Calculated properties

ZrCdGa2 (P4/mmm) was studied in PET-OMat-S (machine-learned potential), where its volume equals 18.7 A^3/atom.
Within PBEsol, Sr2Ca2Mg2Sb2AsP (Cm) is found to have a volume of 27.8 A^3/atom.
Within r²SCAN, GaAl3N4 (P-43m) (-0.75% biaxial strain in the (001) plane) is found to have a volume of 10.6 A^3/atom.
Within r²SCAN, MgNb₂Ir₃ (P4/mmm) is found to have a volume of 15.6 A^3/atom.
ZrTa2C2 (Immm) was studied in PBEsol, where its volume equals 13.7 A^3/atom.
GeC (germanium carbide) (P6̄m2) was studied in MS-PBEl, where its volume equals 11.2 A^3/atom.
Within r²SCAN, FeCu₂Sn₄ (I4/mmm) is found to have a volume of 18.7 A^3/atom.
HfPtS₃Se (P3m1) was studied in r2SCAN+D3(BJ), where its volume equals 21.4 A^3/atom.
Nb₃V₃Al₂ (I4mm) was studied in PBEsol, where its volume equals 15.4 A^3/atom.
SbGa₃N₂As₂ (P3m1) was studied in PBEsol+D3(BJ), where its volume equals 16.3 A^3/atom.
Within SCAN+rVV10, WMoSi₄ (P4/mmm) is found to have a volume of 13.3 A^3/atom.
When unstrained Ca2SiO4 (P21/c) is measured, the volume is 12.36 Å³/atom (diffraction). K2NiF4-type calcium orthosilicate (+2% equibiaxial strain in (100)) was studied in PBEsol, where its volume equals 10.8 A^3/atom.